Calculated properties

Task: estimate the DFT (PBEsol) result for paraelectric LiNbO$_3$ (space group R$\bar{3}$c, #167) (biaxial ε$_∥$ = -4.5%, (0001) plane).
Answer: lattice parameter a 4.950 Å, c lattice constant 14.16 Å, theoretical density 4.902 g/cc, average nearest-neighbour interatomic distance 1.860 Å, shortest Li nearest-neighbour distance 1.835 Å and maximum distance from Li to its first-shell neighbors 1.835 Å
As measured, unstrained LiNbO3 (R-3c) has a = 5.138, c = 13.499 Å (diffraction). As measured, unstrained LiNbO3 (point group 3m, R3c) has a density of 4.7 g/cm³ (single crystal).